Calculations on YAgTe2 in P3m1 with HSE yield a calculated E_g^dir of 2.43 eV.
Calculations on tetragonal ThGeS in I4/mmm with GGA-PBE yield a mean atomic volume of 22.5 Å³ per atom. Experimentally, ThGeS (I4/mmm) has a volume of 22.18 Å³/atom (diffraction).
Calculations on Si: the Si(001) surface with 1 As, 2 Cl and 2 H added, structure 2ea2e0 with r²SCAN yield an energy change from the start of -0.97 eV.
With r²SCAN, we obtain for monoclinic Li5SiN3 in C2/m a mean atomic volume of 8.6 Å³ per atom.
With r²SCAN, we obtain for rhombohedral SrPbTi2O6 in R3 a density of 6.60 g/cm^3, a formation energy ΔE_cp relative to the most competing phases of 9 meV atom⁻¹ and a cohesive energy of 6.09 eV atom⁻¹.
With r²SCAN, we obtain for orthorhombic SrPdPb(010) surface in Pnma a workfunction of 3.34 eV.
With r2SCAN+rVV10, against HSE06's band edges, we obtain for hydrogen in an interstitial position in orthorhombic LiSr2Cu3Se4 in Pmn21 a donor ionization energy of 1.52 eV, an acceptor charge transition level referenced to the VBM of 1.12 eV and an ionisation energy of the defect's deepest level with respect to the closer band edge of 0.84 eV.
Calculations on tetragonal AcPt2Sn2(112) surface in I4/mmm with r²SCAN yield a workfunction of 3.91 eV.
Calculations on trigonal Cd2Br3 in P-3m1 with a fit to the RPA's screening (on r2SCAN's bands) yield an inverse screening length of 1.16 Å⁻¹.
With GW (G0W0@r2SCAN), we obtain for cadmium thiogallate (CdGa2S4) a calculated band-gap energy of 3.78 eV. In experiments on it, the band gap is 3.44 eV (defect chalcopyrite, 298 K).
With LDA against the same mixture, we obtain for cubic LiMgPtSb in F-43m (compare: mixture) an energy above the competing phase assemblage in the local-density approximation of 88 meV atom⁻¹.
With r2SCAN+rVV10, we obtain for monoclinic CrCl2 in C2/m an exfoliation energy (E_exf) of 12.6 meV Å⁻² and an exfoliation energy without dispersion correction of 2.0 meV Å⁻².
Calculations on SiO2: α-quartz with 1 F and 2 H added, in charge state −1, structure 3d441f with our DFT code (PBEsol) yield an energy change from the start of -0.55 eV.
Calculations on rhombohedral ordered In0.5Ga0.5BO3 in R-3 with r2SCAN+rVV10 yield a hole effective mass in the heaviest direction of 5.93 m_0, an energy separation between the highest and second-highest valence bands at the VBM k-point of 0.40 eV, a minimum CB to CB+1 separation ΔE_min around the CBM of 2.86 eV and a smallest energy separation to the next band among states near the valence band maximum of 0.05 eV.
With HSE06+D3, we obtain for tetragonal LiPbOBr in P4/nmm a calculated band-gap energy of 2.79 eV.
Calculations on cubic ordered CsI0.5Br0.5 in Fm-3m with r2SCAN+rVV10 yield a density of 4.57 g/cm^3, a formation energy ΔE_cp relative to the most competing phases of 18 meV atom⁻¹ and a cohesive energy of 3.04 eV atom⁻¹.
With G0W0@r2SCAN, we obtain for monoclinic Sr2Ca9O11 in C2/m (start: r²SCAN) a min. E_g^dir (G0W0, r2SCAN start) of 6.50 eV and a direct QP gap minus fundamental QP gap (G_0W_0 from r2SCAN) of 0.25 eV.
With r2SCAN+rVV10, we obtain for trigonal CsRaBaPt in P3m1 a mean atomic volume of 57.0 Å³ per atom.
With VASP (PBEsol), we obtain for SnS doped to 10^19.6 cm⁻³ with sodium and grown at 625 °C with the anion chemical potential a fraction 0.3 of the way from the anion-poor to the anion-rich limit a log10 of the p-type carrier density in 1/cm³ of 19.61, an E_A − E_V of 0.00140 eV, a log10 of the compensating charge concentration in cm⁻³ of 16.04 and a dopant chemical potential relative to saturation of -0.313 eV.
Calculations on hexagonal CePa2 in P6/mmm with GGA-PBE yield a mean atomic volume of 25.4 Å³ per atom.
Calculations on monoclinic K6Gd4O9 in P2/m with r²SCAN yield a formation enthalpy of -2.60 eV atom⁻¹.
With r²SCAN, we obtain for the (001) surface of Hf4IrTl in P4/mmm a workfunction of 4.27 eV.
With r²SCAN, we obtain for Ca2AlNbO6 in P21/c a mean atomic volume of 11.1 Å³ per atom.
With learned potential, on a structure that it relaxed and DFT didn't, we obtain for orthorhombic LaPdSi2(001) surface in Cmcm a H adsorption energy from a machine-learned potential (structure relaxed with the same potential) of -0.47 eV and an adsorption energy E_ads of CH3 (structure optimized and energy computed with a machine-learning interatomic potential) of 0.22 eV.
Calculations on rhombohedral BiI3 with HSE06+D3 yield a magnetic moment per atom of 0.00 μB/atom.
With r2SCAN+rVV10, we obtain for the (0001) surface of TlScSe2 in P63/mmc an ionization energy of 4.02 eV.
Calculations on tetragonal CsZn2As2(103) surface in I4/mmm with r2SCAN+rVV10 yield a surface energy per unit area of 0.52 J/m².
Calculations on Ag(100)|NiO|NiO|NiO at +0.7% strain with PBE+U yield a work function Φ of 3.63 eV, an ordering energy (ΔE_ord) of 70.8 meV, a film force per width F/w of -0.359 N/m and a W_sep of 0.485 J/m².
Calculations on the Ti electrode on GaP(110) with a spacer of MgS 1 planes thick with PBEsol line-up and work functions (HSE06 valence edge cancels) yield an interface slope parameter S of 0.35.
With r2SCAN+rVV10, we obtain for TlSe-type TlInS2(110) surface in I4/mcm an ionization potential (semilocal DFT) of 4.61 eV and a χ (semilocal DFT) of 3.47 eV.
Calculations on tetragonal ThTcRuP2 in I-4m2 with r²SCAN yield a formation enthalpy of -1.06 eV atom⁻¹.
Calculations on Cs5GdO4 in Cmc21 with r²SCAN yield a formation enthalpy of -1.79 eV atom⁻¹.